Simulation summary

With rev-vdW-DF2, we obtain for ordered Sn0.5Ge0.5Se0.25S0.25Te0.5 (space group Pm, #6) (-1.5% (001) biaxial strain) a maximum first-shell Sn–neighbour separation r_max of 2.938 Å and an ε⊥ (normal to the (001) plane) of 0.710 %.
Calculations on α-quartz SiO2 (space group P3221) (-2.4% uniaxial strain along [0001]) with non-SCC DFTB (tight binding) yield an E(ε) − E(0) of 1.570 meV atom⁻¹ and a uniaxial stress (tension positive) of -1.720 GPa.
Calculations on Hg3SeTe2 (space group P3m1, #156) ([0001] axis strained uniaxially by -2.4%) with PET-OMAD-S (machine-learned potential) yield a mean atomic volume of 32 Å³ per atom.
With HSE06@PBE, we obtain for cubic antiperovskite Ca3NP a calculated Eg of 1.9 eV.
Calculations on ScNbSn4 (space group I422, #97) with DFT (PBEsol) yield a ρ of 7.422 g/cm3, a mean nearest-neighbour distance of 2.909 Å, a unit-cell parameter a of 6.998 Å, a c of 5.598 Å and an average distance from the Sn site to its 9 nearest neighbors of 3.213 Å.
Calculations on ordered InP0.8As0.2 (space group R3m, #160) (+4.5% [0001]/[1-100] shear strain) with HSE06 hybrid DFT yield a calculated lowest direct band-gap energy E_dir of 0.989 eV.
In experiments on unstrained BaSe (Fm-3m), the volume is 35.94 Å³/atom (diffraction). Calculations on rock-salt BaSe (+0.8% (001) biaxial strain) with MACE-MPA-0 (machine-learned potential) yield a mean atomic volume of 38 Å³ per atom.
With r2SCAN meta-GGA, we obtain for LiYCo6O8 (space group R3) a magnetic moment of 0.0 μB per atom.
Calculations on Ba4FeNiO8 (space group Pc, #7) (+0.75% (001) biaxial strain) with CHGNet 0.3.0 (machine-learned potential) yield an E(ε) − E(0) of 0.429 meV atom⁻¹ and an average of the two in-plane principal stresses (tension taken as positive) of 0.507 GPa.
With DFT (PBE), we obtain for ordered Ga0.5Al0.5P (space group R3m, #160) (at the lattice parameters of GaAlAs2) a compression modulus of 43 GPa.
In the lab, CdS (F-43m) shows a highest zone-centre phonon of 246 cm⁻¹ (film, 4.1 nm, 100 K, in situ resonant Raman). With DFT (PBE), we obtain for wurtzite CdS (space group P6_3mc, #186) (-1.6% (0001) biaxial strain) (remark: without LO-TO splitting) a highest phonon wavenumber at q = 0 (without LO–TO splitting) of 288 cm⁻¹.
As measured, SrFeO3 (Pm-3m) has a saturation moment per atom of 0.7 μB (in a saturating field, 4 K, pulsed-field magnetization along [111]). With DFT (PBE), we obtain for cubic perovskite SrFeO3 (space group Pm-3m) (spins alternating (111) planes) a magnetic moment of 0.0 μB per atom.
In the lab, Sr2IrO4 (K2NiF4-type layered perovskite, I41/acd) at ambient pressure shows a band gap of 0.41 eV (single crystal, 10 K, reflectance spectroscopy with Kramers-Kronig analysis). Calculations on Sr2IrO4 (space group I4/mmm, #139) (3 GPa) with r2SCAN meta-GGA yield a calculated Eg of 0.0 eV.
With DFT (PBEsol), we obtain for cubic AlF3 (remark: doubtful) a harmonic mean of the directional hole effective masses of 2.667 m0.
Calculations on ordered In0.5Ga0.5AlO3 (space group R3, #146) (+1.5% (0001) biaxial strain) with DFT-LDA yield a harmonic mean of the directional hole effective masses of 2.000 m0.
Calculations on AgIn (space group P-3m1, #164) with DFT (PBE) (remark: doubtful: the k-mesh, or the interpolation on it, may be too coarse) yield a DOS within ~0.2 eV of EF of 0.312 states/eV per atom and a ⟨vF⟩ of 9.610 10⁵ m/s.
Calculations on ZnSc2TiO6 (space group R3) with MACE-MPA-0 (machine-learned potential) yield a minimum optical phonon frequency ω_min at the Γ point (imaginary modes negative) of 83.11 cm⁻¹.
With DFT (PBE), we obtain for TaC (space group P6_3mc, #186) (initial space group P63mc, form 2) a DOS within ~0.2 eV of EF of 0.353 states/eV per atom.
With DFT (PBEsol), we obtain for KLaRu2O6 (space group Amm2, #38) (+3.6% (001) biaxial strain) a mean atomic volume of 12 Å³ per atom.
With HSEsol, we obtain for Ca2ZrTiO6 (space group P4/mmm) a calculated lowest direct band-gap energy E_dir of 3.461 eV.
With DFT (PBE), we obtain for Au2TiMoO6 (space group P4/mmm) a mean atomic volume of 12 Å³ per atom.
With DFT (PBEsol), we obtain for Ca2PbZrO6 (space group Fm-3m, #225) a ρ of 5.544 g/cm3, a mean nearest-neighbour distance of 2.224 Å, a unit-cell parameter a of 8.285 Å and an average distance from the Ca site to its 12 nearest neighbors of 2.929 Å.
Calculations on Ni3Sn2Bi2 (space group Cm, #8) (9 GPa) with DFT (PBE) yield a mean atomic volume of 19 Å³ per atom.
With MACE-MPA-0 (machine-learned potential), we obtain for Ga3PAs2 (space group Cm, #8) a mean atomic volume of 23 Å³ per atom.
Calculations on Be3Zn3S4Se2 (space group Cm, #8) with GLLB-SC yield a calculated Eg of 4.5 eV.
As measured, unstrained GeTe (Fm-3m) has a volume of 27.27 Å³/atom (diffraction). With SevenNet-0 (machine-learned potential), we obtain for rhombohedral GeTe (-0.5% (11-20) biaxial strain) a mean atomic volume of 28 Å³ per atom.
With PET-MAD-S 1.6 (machine-learned potential), we obtain for Cd7S2Se5 (space group Immm) (remark: without LO-TO splitting) a highest phonon wavenumber at q = 0 (without LO–TO splitting) of 232 cm⁻¹.
Calculations on CaB2SnO6 (space group R-3) with GW (G₀W₀@PBE) yield a calculated Eg of 6.3 eV.
With DFT (PBE), we obtain for K2OsMoO6 (space group P4/mmm, #123) a mean atomic volume of 12 Å³ per atom.
With optB88-vdW, we obtain for ordered Mo0.25W0.75S2 (space group Imm2, #44) (remark: doubtful) a me* of 0.55 m0.
Calculations on LaBiFe2O6 (space group R3, #146) (-1% (0001) biaxial strain) with SevenNet-0 (machine-learned potential) yield an E(ε) − E(0) of 1.978 meV atom⁻¹ and an average of the two in-plane principal stresses (tension taken as positive) of -2.499 GPa.
With DFT (PBE), we obtain for beta-Sn3N4 (space group P6_3/m, #176) ([11-20] axis strained uniaxially by -0.75%) an E(ε) − E(0) of 0.234 meV atom⁻¹ and a uniaxial stress (tension positive) of -0.505 GPa.